Calculations on WMoO6 (space group P4/mmm, tetragonal) (at 15 GPa) with PBEsol yield a volume of 12.9 Å³/atom.

With PBEsol, we obtain for Hf3CN2 (space group P6322, hexagonal) (+0.8% biaxial strain in the (0001) plane) a volume of 11.8 Å³/atom.

With LDA, we obtain for TiMoS4 (space group P2/m) (+3% biaxial strain in the (001) plane) a volume of 18.1 Å³/atom.

With RPBE, we obtain for Sc3In2N5 (space group I4/mmm) a volume of 12.4 Å³/atom.

Calculations on WMo6 (space group Fmmm, orthorhombic) with PET-OMat-S (machine-learned potential) yield a volume of 15.8 Å³/atom.

With AM05, we obtain for LiVS2 (space group P-3m1) (remark: not the ground state; doubtful: it relaxed to a cell whose proportions differ from the given one's by over 8%) a volume of 14.2 Å³/atom. In experiments on it, the volume is 15.19 Å³/atom (diffraction).

Calculations on Pb2RuTaO6 (space group Pmm2, orthorhombic) with rev-vdW-DF2 yield a volume of 13.0 Å³/atom.

With RPBE+D3, we obtain for InGaSeTe (space group R3m, rhombohedral) a volume of 30.7 Å³/atom.

Calculations on NaLiNb2O6 (space group R3) (-1.5% biaxial strain in the (11-20) plane) with PET-OMat-S (machine-learned potential) yield a volume of 12.3 Å³/atom.

With PBE, we obtain for Ge4SSeTe2 (space group C2/m, monoclinic) a volume of 24.1 Å³/atom.

Calculations on CaZrTa2O8 (space group C2, monoclinic) (-1.5% biaxial strain in the (100) plane) with MACE-MPA-0 (machine-learned potential) yield a volume of 11.9 Å³/atom.

Calculations on B2 AuZn (at 12 GPa) with PET-OMat-S (machine-learned potential) yield a volume of 14.8 Å³/atom. Measurements on AuZn (Pm-3m) at ambient pressure find a volume of 16.23 Å³/atom (diffraction).

Calculations on In6O (space group R-3m) with MACE-MPA-0 (machine-learned potential) yield a volume of 32.7 Å³/atom.

With EAM (force field), we obtain for hexagonal close-packed tantalum (remark: doubtful: it relaxed to a cell whose proportions differ from the given one's by over 8%) a volume of 17.7 Å³/atom. As measured, Ta (P-421m) has a volume of 18.34 Å³/atom (diffraction).

With LDA, we obtain for AuCuSn2 (space group Pnnm, orthorhombic) a volume of 19.9 Å³/atom.

Calculations on tin diselenide (SnSe2) (space group P63/mmc, hexagonal) with revPBE+D3(BJ) yield a volume of 23.9 Å³/atom. Measurements on SnSe2 (P-3m1) find a volume of 25.64 Å³/atom (diffraction).